Calculated properties

Ca2GdRuO6 (P2_1/c, monoclinic); r2SCAN; V/N 12.9 Å³ per atom
lautite (CuAsS) (Pnma, orthorhombic); r²SCAN+rVV10; E_form -0.24 eV per atom [experiment: formation enthalpy = -64.11 kJ/mol (298 K, EMF with Cu+ solid electrolyte)]
Ti4WC5 (R-3m, rhombohedral); anisotropic Eliashberg theory in r²SCAN; Tc (anisotropic Eliashberg, r2SCAN) 5.1 K
LaGaBi2 (P6/mmm), (20-21) surface; r2SCAN; γ_surf 0.67 J/m^2
Ba3TaO6 (C2/m, monoclinic); r2SCAN; E_form -2.92 eV per atom
Ca5In2Sb6 (Pbam, orthorhombic); Boltzmann equation in r²SCAN+rVV10; wave-like tunneling fraction of the lattice thermal conductivity at room temperature from the Boltzmann transport equation with r2SCAN 11.80 %; κL,max/κL,min at room temperature (r2SCAN, BTE) 1.83; lattice thermal conductivity along the least conductive direction at room temperature (BTE, r2SCAN) 1.11 W m-1 K-1; average phonon linewidth-to-frequency ratio at room temperature from the Boltzmann transport equation with r2SCAN 2.05 %; lattice thermal conductivity (κxx + κyy + κzz)/3 at room temperature (r2SCAN, BTE) 1.42 W m-1 K-1 [experiment: thermal conductivity = 1.1 W/(m K) (polycrystal, 320 K, less the electrons' part)]
TbNi6Ge4 (R-3m, rhombohedral); r2SCAN; shear modulus 38 GPa; modulus of elasticity 106 GPa
Mg4ZnSe5 (Cmc21); evGW0; calculated E_gap 4.38 eV
CaBeSn2As4 (I-4); r²SCAN+rVV10; lattice contribution to the thermal conductivity at room temperature, maximized over direction (Boltzmann equation, r2SCAN functional) 2.21 W m-1 K-1
AgInSnSe4 (I-4, tetragonal), (101) face; r²SCAN+rVV10; γ_surf 0.51 J/m^2
CaGaSn (P6_3/mmc, hexagonal), (10-13) face; r2SCAN (remark: perhaps lowered by a distortion); γ_surf 0.79 J/m^2
Cu2Sn (P6_3/mmc, hexagonal); r²SCAN, from the optical spectrum; intraband plasma frequency 6.63 eV